AgSbF6 (space group R-3) was studied in r2SCAN shifted to the HSE06 gap, where its lowest photon energy with direct absorption coefficient α_dir ≥ 1 μm⁻¹ equals 4.16 eV, its calculated offset of the absorption onset above the band gap equals 0.36 eV, its lowest photon energy with direct absorption coefficient α_dir ≥ 10 μm⁻¹ equals 5.25 eV, its α_dir(589 nm) equals 0.00 per μm and its ideal solar cell efficiency for a 0.5 μm thick absorber with direct absorption only equals 0.0 %.
Ti6MnFe (space group I4/mmm) was studied in r2SCAN meta-GGA, where its Ti 3d electron count per atom (filled states) equals 3.0, its occupied Ti 3d band centre relative to EF equals -1.47 eV, its Mn 3d electron count per atom (filled states) equals 6.1, its occupied Mn 3d band centre relative to EF equals -1.49 eV, its Fe 3d electron count per atom (filled states) equals 7.0 and its occupied Fe 3d band centre relative to EF equals -1.91 eV.
Within HSE06 hybrid DFT, SrCuO2 (space group Cmcm) is found to have a calculated min. direct gap of 3.49 eV. Measurements on it find a band gap of 1.42 eV (single crystal, 300 K, polarized absorption).
Within r2SCAN meta-GGA, dimanganese nitride (Mn2N) (space group C2/m, #12) is found to have an imaginary dielectric function ε2 (interband only) at 3 eV of 11 and an imaginary dielectric function ε2 (interband only) at 5 eV of 10.
Within r2SCAN+rVV10, tin-119 Mössbauer spectra of MnSnS3 (space group Pnma, #62) is found to have a Sn Mössbauer shift δ (w.r.t. CaSnO3 or SnO2) of 3.24 mm/s, a Sn quadrupole splitting of 1.09 mm/s, a principal EFG component Vzz at the Sn site of -12.4 ×10²¹ V/m² and an electric field gradient asymmetry η at the tin nucleus of 0.58.
Within r2SCAN meta-GGA, Sm2Ru3Ge5 (space group Ibam, #72) is found to have a Ge 4p electron count per atom (filled states) of 2.7 and an occupied Ge 4p band centre relative to EF of -3.59 eV.
Within r2SCAN shifted to the HSE06 gap, NaEuPS4 (space group P2_1/m, #11) is found to have a calculated offset of the absorption onset above the band gap of 0.12 eV, a lowest photon energy with direct absorption coefficient α_dir ≥ 10 μm⁻¹ of 5.30 eV, an α_dir(589 nm) of 0.00 per μm and an ideal solar cell efficiency for a 0.5 μm thick absorber with direct absorption only of 17.6 %.
Within r2SCAN meta-GGA, LaFe4Si (space group Cmmm, #65) is found to have a maximum local spin magnetic moment μ_spin within a sphere of 2.64 μ_B and an altermagnetic stabilisation energy, min E_other − min EAM of -234 meV per magnetic atom.